First-principles data

r²SCAN run on Ba₂LuCuO₄ (space group P4/mmm, tetragonal) finished: volume per atom = 18.6 Å3/atom
r2SCAN+rVV10 run on ordered Sn₀.₁₂₅Ge₀.₈₇₅Te(011̄2) slab (space group R3m, rhombohedral) finished: surface energy = 0.39 J m-2
r²SCAN run on Hf2CS MAX phase (space group P63/mmc), (0001) surface (remark: on (0001), O next to Hf, H to S) finished: r2SCAN energy of H₂O fragments coadsorbed on neighboring sites = -2.10 eV
r²SCAN run on Sr₂Rh₃Ga₉ (space group C2/c, monoclinic) finished: modulus of elasticity in shear = 53 GPa, Young's modulus = 136 GPa
HSE06 run on Ag₂CdGeTeSe₃ (space group Cm, monoclinic) finished: calculated direct gap Eg^dir = 0.70 eV
r²SCAN run on copper germanide (Cu₃Ge) (space group P6₃/mmc, hexagonal) finished: mass density = 8.83 g cm⁻³, energy above the lowest-energy combination of other phases = 19 meV atom⁻¹, cohesive energy = 3.87 eV/atom, total density of states (TDOS) at EF = 0.25 per eV per atom
r²SCAN run on Hf₁₂Zr₂₄C₃₆N (space group P2/m, monoclinic), spin-paired calculation finished: mass density = 8.49 g cm⁻³, cohesive energy = 7.73 eV/atom, total density of states (TDOS) at EF = 0.159 per eV per atom
r²SCAN run on ordered Zr₀.₅Ti₀.₅O₂(101) slab (space group P2₁2₁2, orthorhombic) finished: ΔE_ads(H₂O) at a metal/metalloid cation site = -1.63 eV, ΔE_ads(NH₃) at a metal/metalloid cation site = -1.66 eV, adsorption energy difference (H₂O minus NH₃) at a metal or metalloid cation site = 0.03 eV
r²SCAN run on CaNi₇O₁₂ (space group Im3̄, cubic), neutral oxygen vacancy defect finished: vacancy-induced change in total magnetic moment = 1.99 μB
RPA on RPBE's orbitals, for r2SCAN+rVV10's lowest face run on Mg₂ZnO₃ (space group P3̄m1, trigonal) finished: surface energy in the random phase approximation = 0.95 J m-2
r2SCAN+rVV10 run on Y₄AlSe₃ (space group Pm3̄m, cubic) finished: equilibrium crystal shape (ECS) elongation = 1, flatness of the Wulff construction = 1, Wulff-averaged surface energy = 0.826 J m-2, E_f of a 5 nm nanoparticle = -1.468 eV/atom
r²SCAN run on Ir₂InB₂(001) slab (space group I4/mmm, tetragonal) finished: surface energy = 1.24 J m-2
r²SCAN run on Zr₁₂Sn₃RuO₃₂ (space group R3m, rhombohedral) finished: net magnetization = 0.00 μB per atom
r2SCAN+rVV10 run on TiZnGa₂(101) slab (space group P4/mmm, tetragonal) finished: surface energy = 1.75 J m-2
HSE06+D3 run on Ag2HgSiSe4 (space group I-42m) finished: net magnetization = 0.00 μB per atom
r2SCAN+rVV10 run on NaSi (space group C2/c), (100) surface finished: surface energy = 0.33 J m-2
r2SCAN+U+rVV10 run on Mg₆MnO₈ (space group Fm3̄m, cubic) finished: calculated direct gap Eg^dir = 3.48 eV
r2SCAN+rVV10 run on AgInW2O8 (space group P2/c) finished: volume per atom = 12.4 Å3/atom; vs measured: volume = 12.95 Å³/atom (diffraction)
r²SCAN run on ThRhSb (space group F4̄3m, cubic) finished: mass density = 10.07 g cm⁻³, energy above the lowest-energy combination of other phases = -118 meV atom⁻¹, cohesive energy = 5.82 eV/atom
r²SCAN run on ordered ZnTe₀.₂Se₀.₈ (space group R3m, rhombohedral) finished: hydrogenic donor binding energy = 18.1 meV, donor Bohr radius = 40.3 angstrom, static relative permittivity εr screening a point charge = 9.9
r2SCAN+rVV10 run on chalcopyrite ZnSnAs2 (space group I-42d), (110) surface finished: surface energy = 0.80 J m-2
r²SCAN run on TaCoNi₂ (space group Amm2, orthorhombic) finished: maximum local moment m_max = 0.67 μB, μ_0M_s = 0.00 T, abs((N_↑ − N_↓)/(N_↑ + N_↓)) at EF = 0.00 %, energy of the lowest non-ferromagnetic order relative to the ferromagnetic state = -7 meV per magnetic atom
DD-RSH-CAM run on CsNaTe (space group P4/nmm) finished: calculated electronic band gap from the dielectric-dependent range-separated hybrid DD-RSH-CAM = 3.99 eV
r²SCAN run on ZrPdSn (space group F-43m) finished: volume per atom = 21.4 Å3/atom; vs measured: volume = 21.05 Å³/atom (diffraction)